MoP [P-6m2] (+2% biaxial strain in the (11-20) plane) was studied in HISS, where its computed band-gap energy equals 0.00 eV. When unstrained MoP (P-6m2) is measured, the band gap is 0 eV (a metal, no gap).
NbMo3Al4 [Pm] was studied in HSE06, where its computed band-gap energy equals 0.00 eV.